{"compound": "MgAs2O4", "space_group": "P42/mbc", "method": "DFT (r2SCAN)", "mean surface energy of the equilibrium shape [J/m²]": 0.43, "share of the equilibrium shape on its main form of face [%]": 49, "flatness of the equilibrium shape": 1, "elongation of the equilibrium shape": 1.71, "sphericity of the equilibrium shape": 0.87, "formation energy of a 5 nm particle [eV per atom]": -1.773}
{"compound": "SrSn2Se5", "space_group": "Cmcm, orthorhombic", "method": "r2SCAN+rVV10", "volume [Å³/atom]": 26.3}
{"compound": "CaNdNi4P4", "space_group": "P4/mmm", "system": "(103) surface", "method": "DFT (r2SCAN)", "adsorption energy of O by r2SCAN [eV]": -1.05, "adsorption energy of C by r2SCAN [eV]": 3.59, "adsorption energy of C less that of O by r2SCAN [eV]": 4.64}
{"compound": "La2BeB7", "space_group": "P4bm, tetragonal", "system": "(201) surface", "method": "DFT (r2SCAN)", "surface energy [J/m2]": 1.85}
{"compound": "YBi3(AsO4)4", "space_group": "P-4, tetragonal", "method": "r2SCAN+rVV10", "bulk modulus [GPa]": 152}
{"compound": "AcSnGe", "space_group": "I4_1md, tetragonal", "system": "(110) surface", "method": "DFT (r2SCAN)", "work function [eV]": 3.51}
{"compound": "In14AlSb3As12", "space_group": "P1", "method": "hybrid DFT (HSE06)", "formation energy [eV/atom]": -0.33}
{"compound": "Li8Th3ZrTe12", "space_group": "P2, monoclinic", "system": "(001) surface", "method": "the study of adsorption in HSE06+D4 (starting from r2SCAN's structures)", "adsorption energy of CO by HSE06+D4 [eV]": -0.39}
{"compound": "CoNi12Ga2Sb", "space_group": "P4/mmm, tetragonal", "method": "DFT (r2SCAN)", "density [g/cm³]": 9.36, "energy above competing phases [meV/atom]": 25, "cohesive energy [eV/atom]": 4.45, "states at Fermi level [per eV per atom]": 0.85}
{"compound": "Sr2AuO3", "space_group": "C2/m, monoclinic", "system": "(11-2) surface", "method": "r2SCAN+rVV10", "ionization potential [eV]": 4.44}
{"compound": "Zr20SnSb12N3", "space_group": "P-31m, trigonal", "method": "DFT (r2SCAN)", "formation energy [eV/atom]": -0.95}
{"compound": "RbCu2VSeS3", "space_group": "Ama2, orthorhombic", "system": "(010) surface", "method": "DFT (r2SCAN)", "ionization potential [eV]": 4.11}
{"compound": "K2CdTe2", "space_group": "Ibam, orthorhombic", "system": "neutral Cd vacancy (V_{Cd}), Cd-rich limit", "method": "r2SCAN+rVV10", "formation energy [eV]": 2.44}
{"compound": "AgMg2GaS4", "space_group": "I-42m", "system": "(102) surface", "method": "DFT (r2SCAN)", "ionization potential [eV]": 5.87}
{"compound": "Ca5Ta4O15", "space_group": "P321, trigonal", "system": "(0001) surface", "method": "DFT (r2SCAN)", "ionization potential [eV]": 5.80}
{"compound": "GaSi3C3N", "space_group": "Pm", "system": "(011) surface", "method": "DFT (r2SCAN)", "remark": "may be polar", "surface energy [J/m2]": 2.51}
{"compound": "Sr2Hf3Zn7", "space_group": "R-3m, rhombohedral", "method": "r2SCAN+rVV10", "remark": "the magnetic order is undecided", "largest atomic moment [μB]": 0.04, "magnetisation [T]": 0.01, "size of the spin polarisation at Fermi level [%]": 4}
{"compound": "Ba4P2S", "space_group": "Pnma", "method": "r2SCAN+rVV10", "density [g/cm³]": 4.35, "energy above competing phases [meV/atom]": 83, "cohesive energy [eV/atom]": 4.27}
{"compound": "Ba2TaAs3", "space_group": "C2/c, monoclinic", "method": "r2SCAN+rVV10", "volume [Å³/atom]": 32.2}
{"compound": "Mg2SeS3", "space_group": "P2_1, monoclinic", "method": "r2SCAN+rVV10", "formation energy [eV/atom]": -1.09}
{"compound": "HoNi5Si3", "space_group": "Pnma, orthorhombic", "method": "DFT (r2SCAN)", "remark": "4f moments left out", "magnetic moment [μB/atom]": 0.00}
{"compound": "(N2O)(SO2F2)2", "space_group": "P1, triclinic", "system": "(-111) surface", "method": "r2SCAN+rVV10", "surface energy [J/m2]": 0.11}
{"compound": "BaAl2O4", "space_group": "P-31m", "method": "r2SCANh", "theoretical band gap [eV]": 5.99, "experimental value": "BaAl2O4 (P63): optical gap = 6.5 eV (roughly, at 10 K, by ultraviolet excitation spectroscopy, on a powder)"}
{"compound": "Cu2ZnGeO4", "space_group": "P2/c, monoclinic", "system": "(12-3) surface", "method": "DFT (r2SCAN)", "surface energy [J/m2]": 0.99}
{"compound": "KSc3O5", "space_group": "C2/m, monoclinic", "method": "r2SCAN+rVV10", "formation energy [eV/atom]": -3.51}
{"compound": "NaCdAs7O18", "space_group": "R3m", "method": "a fit to the RPA's screening (on r2SCAN's bands)", "inverse range of the screening [Å⁻¹]": 1.42}
{"compound": "half-Heusler TaIrGe", "method": "DFT (r2SCAN)", "density [g/cm³]": 13.82, "cohesive energy [eV/atom]": 7.02}
{"compound": "Bi2MgO4", "space_group": "P4_2/mbc, tetragonal", "method": "DFT (r2SCAN)", "volume [Å³/atom]": 16.1}
{"compound": "Ag2CdSiTeS3", "space_group": "Cm", "method": "r2SCAN+rVV10", "density [g/cm³]": 5.07, "energy above competing phases [meV/atom]": 77, "cohesive energy [eV/atom]": 3.45}
{"compound": "orthorhombic lanthanum rhodate", "method": "DFT (r2SCAN)", "bulk modulus [GPa]": 191}
{"compound": "NaMgSiTeSe2", "space_group": "C2/m, monoclinic", "method": "DFT (r2SCAN)", "magnetic moment [μB/atom]": 0.00}
{"compound": "In2GeTe", "space_group": "P-4m2", "method": "hybrid DFT (HSE06)", "theoretical least direct gap [eV]": 0.50}